Computed values

We ran HSE06 hybrid DFT on B20 PtAl (P213) (remark: without LO-TO splitting) and found that its highest optical phonon frequency at Γ is 347 1/cm.

We ran r2SCAN meta-GGA on AgZn2GaSe4 (I-42m) (+1.2% uniaxial strain along [110]) and found that its calculated Eg is 1.24 eV.

We ran r2SCAN meta-GGA on NiFe4Cr (F-43m, No. 216) and found that its frequency of the lowest Γ-point optical mode (negative values denote imaginary frequencies) is 80.69 1/cm.

When Zr2Pd2LiAg (Amm2) is calculated with DFT-LDA, the mean atomic volume is 16.8 Å³ per atom.

When Ga3AlN3P (R3m) (-1% biaxial strain in the (0001) plane) is calculated with r2SCAN meta-GGA, the strain-induced change in total energy is 3.111 meV atom⁻¹ and the ⟨σ∥⟩ (tension positive) is -3.724 GPa.

We ran DFT (PBEsol) on Mn2SrBa2O8 (R-3m, No. 166) and found that its CBM effective mass is 1.49 m0.

We ran DFT (PBEsol) on CsNO3 (R32, No. 155) and found that its CBM effective mass is 1.67 m0.

We ran DFT (PBEsol) on GaCo2Ge2 (P-3m1, No. 164) and found that its c33 is 342.8 GPa, its c44 is 60.91 GPa, its polycrystalline Poisson's ratio ν (Hill average) is 0.315, its longitudinal wave velocity of the polycrystalline aggregate is 5.428 km/s, its vt (polycrystal) is 2.821 km/s and its Debye temperature from elastic constants is 396.2 K.

When SnCa2O4 (Pbam, No. 55) (at 12 GPa) is calculated with RS-DDH, the calculated Eg (direct) is 5.907 eV. Experimentally, SnCa2O4 (Pbam) at ambient pressure has a band gap of 5.05 eV.

We ran PET-MAD-S 1.6 (machine-learned potential) on HgCaF4 (P4/nmm, No. 129) (superlattice with a 2 + 2 repeat) and found that its mean atomic volume is 13.9 Å³ per atom.

When MnCaF6 (R-3, No. 148) (+1% isotropic strain within the (0001) plane) is calculated with HSE06 hybrid DFT, the magnetic moment per atom is 0.38 μ_B/atom.

When Al2CuAgTe4 (I-42m, No. 121) is calculated with DFT (PBEsol), the reciprocal of the direction-averaged inverse hole effective mass is 0.204 m0, the polycrystalline shear modulus in the Voigt-Reuss-Hill approximation is 20.55 GPa, the Hill-averaged Young's modulus is 54.74 GPa, the c11 is 71.54 GPa and the c12 is 46.64 GPa.

When Rh4SrMg (F-43m, No. 216) is calculated with HSE06 hybrid DFT (remark: doubtful: it includes the strain energy of another functional's geometry), the enthalpy of formation is -0.26 eV atom⁻¹.

When InScAl3N5 (R3m) is calculated with r2SCAN meta-GGA, the reciprocal of the direction-averaged inverse hole effective mass is 0.802 m0.

When Cu2ZnCdV2O8 (C2/m) (+4.5% biaxial strain in the (001) plane) is calculated with r²SCAN+D3(BJ)-ATM, the mean atomic volume is 12.1 Å³ per atom.

When Cd4ZnS2Se3 (R3m, No. 160) (-1% isotropic strain within the (0001) plane) is calculated with DD-r²SCANH, the calculated Eg is 1.95 eV.

When Al3CuY2 (P3m1, No. 156) is calculated with rev-vdW-DF2, the mean density of states in a window of roughly ±0.2 eV centred on EF is 0.469 states/eV per atom.

When SnCu2S3 (Imm2, No. 44) (-2% isotropic strain within the (001) plane) is calculated with DFT (PBEsol), the mean atomic volume is 19.3 Å³ per atom. Experiment gives unstrained SnCu2S3 (Cc) a volume of 20.11 Å³/atom (diffraction).

When HgN2 (C2/m, No. 12) is calculated with DFT (PBEsol) (remark: without LO-TO splitting), the highest optical phonon frequency at Γ is 2420 1/cm.

When Ga2CoRu (P4/mmm, No. 123) is calculated with PET-OMat-S (machine-learned potential), the B0 is 182 GPa.

When InP (P6_3/mmc, No. 194) is calculated with HSE06 hybrid DFT, the mean density of states in a window of roughly ±0.4 eV centred on EF is 0.272 states/eV per atom and the largest normal-mode wavenumber at the simulation cell's Brillouin-zone center is 265.9 1/cm.

We ran PBE0 on Zn5HgSe6 (P3m1, No. 156) and found that its calculated Eg (direct) is 1.964 eV.

We ran MACE-MPA-0 (machine-learned potential) on Sb2Te3 (P2_1/m, No. 11) and found that its frequency of the lowest Γ-point optical mode (negative values denote imaginary frequencies) is 27.71 1/cm.

We ran r2SCAN meta-GGA on SnCuPdAg (I-4m2, No. 119) and found that its electrical resistivity at 300 K is 10.5 uOhm cm.

We ran MACE-MPA-0 (machine-learned potential) on In4Bi (P-3m1) and found that its enthalpy of formation is 0.02 eV atom⁻¹.

When PbB2ZrS3O3 (P1) is calculated with DFT (PBEsol), the εs is 19.5.

When Nb2S (P4/nmm) is calculated with r²SCAN+D3(BJ), the mean density of states in a window of roughly ±0.4 eV centred on EF is 0.542 states/eV per atom and the largest normal-mode wavenumber at the simulation cell's Brillouin-zone center is 357.9 1/cm.

When V4GeTe8 (F-43m, No. 216) is calculated with SevenNet-l3i5 (machine-learned potential), the frequency of the lowest Γ-point optical mode (negative values denote imaginary frequencies) is 46.38 1/cm.

We ran DFT (PBEsol) on GaInBP3 (P3m1, No. 156) (-2% [0001] uniaxial strain) and found that its a is 3.746 Å, its c-axis lattice parameter is 9.182 Å, its ρ_calc is 4.291 g/cm³, its mean distance to the closest neighbouring atom is 2.188 Å, its min. B–1NN distance is 1.924 Å and its first-shell B bond distance (max.) is 1.924 Å.

When FeGeN2 (P6_3/mmc, No. 194) is calculated with HSE06 hybrid DFT, the mean atomic volume is 10.3 Å³ per atom.

When ZnW (P2_1/m, No. 11) is calculated with DFT (PBEsol) (remark: doubtful), the ⟨vF⟩ is 4.968 10⁵ m/s.

We ran DFT-LDA on HfGeSi2O8 (Immm, No. 71) and found that its enthalpy of formation is -2.94 eV atom⁻¹.